Calculated properties

Q: What does HSE06 give for BaCa3Co2Na2N2 (Fmmm, No. 69)?
A: The average volume per atom is 20.9 Å³ per atom.

Q: What does r2SCAN give for beta-Zn2V2O7 (C2/m)?
A: The average volume per atom is 12.1 Å³ per atom.
Experimentally, it has a volume of 12.71 Å³/atom (diffraction).

Q: What does PBEsol give for the barium palladium antimonide BaPd2Sb2 (P4/nmm, No. 129)?
A: The average volume per atom is 23.7 Å³ per atom.

Task: estimate the PET-OMat-S (machine-learned potential) result for Zr2TeSe (Amm2, No. 38).
Answer: average volume per atom 22.1 Å³ per atom

Q: What does HSE06 give for BaLaAsSe (R3m, No. 160)?
A: The average volume per atom is 32.9 Å³ per atom.

Q: What does SevenNet-l3i5+D3(BJ) (machine-learned potential) give for Rb2MgCl2I2 (I4/mmm, No. 139)?
A: The average volume per atom is 33.3 Å³ per atom.

Task: estimate the r2SCAN+rVV10+SOC result for Li2TeI6 (R-3, No. 148).
Answer: average volume per atom 34.8 Å³ per atom

Q: What does MACE-MPA-0 (machine-learned potential) give for the Ru-Co-Ni compound Ru5Co4Ni (P4/m, No. 83)?
A: The average volume per atom is 12.4 Å³ per atom.

Task: estimate the PET-OMAD-S (machine-learned potential) result for the Sr-Au-Al compound Sr2Au3Al6 (P-62m, No. 189).
Answer: average volume per atom 20.9 Å³ per atom

Q: What does PBEsol give for the Ti-Nb-Co-Cu compound TiNbCo2Cu (Pmc21, No. 26)?
A: The average volume per atom is 13.2 Å³ per atom.

Q: What does PBEsol give for Cs5HBr4 (I4/mmm, No. 139)?
A: The average volume per atom is 44.6 Å³ per atom.

Q: What does PBEsol give for antiperovskite Cu4N?
A: The average volume per atom is 11.0 Å³ per atom.